Calculated properties

CaAl2Si2 [P-3m1], +3% biaxial strain in the (0001) plane
functional: SevenNet-0 (machine-learned potential)
V/N: 21.8 Å³/atom
measured: unstrained CaAl2Si2 (P-3m1): volume 21.11 Å³/atom (diffraction)

rock salt lutetium monosulfide
functional: PBEsol
V/N: 18.7 Å³/atom
measured: volume 19.12 Å³/atom (diffraction)

Ni₂PdPtGe₄ [#6]
functional: PBE
V/N: 15.3 Å³/atom

PTaC₂ [#160]
functional: PBEsol+D3(BJ)+SOC
V/N: 11.3 Å³/atom

Sc3BiO6 [R-3], R3 order with 12% unlike pairs
functional: PBEsol
V/N: 12.5 Å³/atom

NiFeGe₂ [#26], -1.5% biaxial strain in the (001) plane
functional: PET-OMat-S (machine-learned potential)
V/N: 13.2 Å³/atom

ordered Nb₀.₂₅Ta₀.₇₅O₂ [#123]
functional: PBE
V/N: 10.5 Å³/atom

AuSb₃ [#123]
functional: PBEsol
V/N: 26.3 Å³/atom
measured: AuSb3 (Im-3m): volume 28.09 Å³/atom (diffraction)

SnGeCO [#160]
functional: MACE-MPA-0 (machine-learned potential)
V/N: 16.3 Å³/atom

rock salt calcium monosulfide
functional: PBEsol
V/N: 22.4 Å³/atom
measured: volume 23.03 Å³/atom (diffraction)

VSr₂ScO₆ [#123], at 4 GPa
functional: PBEsol
V/N: 11.9 Å³/atom

GeHf₃O₈ [#47]
functional: PW91
V/N: 12.2 Å³/atom

TaNbCN [Pm], -3% uniaxial strain along [100]
functional: PBEsol
V/N: 13.2 Å³/atom

LaLuO₃ (lanthanum lutetium oxide) [#164]
functional: MACE-MPA-0 (machine-learned potential)
V/N: 14.6 Å³/atom

Al2NP [P3m1]
functional: PET-OMAD-S (machine-learned potential)
V/N: 15.0 Å³/atom

PbSnF4 [P21]
functional: PBE
V/N: 19.3 Å³/atom